Calculated properties

K2TeBr4 (I4/mmm), at the lattice parameters of K2TeI4 by r²SCAN -> mean clamped-ion dielectric constant 2.801, long-wavelength index of refraction (isotropic average) 1.674, extraordinary minus ordinary refractive index -0.297
NaAlO2 (P63/mmc) by PET-OMAD-S (machine-learned potential) -> mean atomic volume 11 Å³/atom
Hf5Ag (P4/mmm) by HISS -> lowest zone-center optical phonon frequency (negative if imaginary) 59.90 cm^-1
FeGa2 (Pmmm) by HSE -> mean atomic volume 17 Å³/atom
ordered GaSe0.5S0.5 (R3m), +0.5% uniaxial deformation along [1-100] by DD-RSH-CAM+SOC -> calculated VBM–CBM gap 2.2 eV
sphalerite (zinc(II) sulfide), ε_biax = +2% in the (110) plane by Stillinger-Weber (force field) -> mean atomic volume 20 Å³/atom; vs experiment: unstrained ZnS (F-43m): volume = 20.51 Å³/atom (diffraction)
AlHfPd2 (P4/mmm) by GGA-PBEsol -> near-Fermi-level density of states (DOS, window half-width ≈ 0.2 eV) 0.675 states/eV per atom, mean Fermi velocity ⟨vF⟩ 4.573 10⁵ m/s, GH 42.23 GPa, VRH-averaged elastic modulus E 116.8 GPa, C11 173.1 GPa, C12 157.8 GPa
Cs2LiInCl6 (Fm-3m), at 1 GPa by SCAN+rVV10 -> mean atomic volume 26 Å³/atom; vs experiment: Cs2LiInCl6 (R-3m) at ambient pressure: volume = 28.02 Å³/atom (diffraction)